Calculated properties

r2SCAN predicts that Br5Cu2In6O5 [Immm] has a volume of 21.6 Å³/atom.

HSE06 predicts that In4GaP5 [C2] has a volume of 24.5 Å³/atom.

r2SCAN gives Sr6Ca2MgTe9 [P-3m1] a volume of 35.2 Å³/atom.

r2SCAN predicts that intermetallic Lu5RhAu9 [I4mm] has a volume of 19.5 Å³/atom.

Experimentally, AsBiO4 (I41/a) has a volume of 12.58 Å³/atom (diffraction). r2SCAN gives AsBiO4 [I4_1/a] a volume of 12.7 Å³/atom.

r²SCAN+rVV10 predicts that MoS4 [Cccm] has a volume of 20.7 Å³/atom.

HSE06+D3 predicts that AsGe [P6_3/mmc] has a volume of 23.0 Å³/atom.

Experiment gives AuBr (I41/amd) a volume of 27.85 Å³/atom (diffraction). r2SCAN gives AuBr (gold bromide) [P4/nmm] a volume of 26.8 Å³/atom.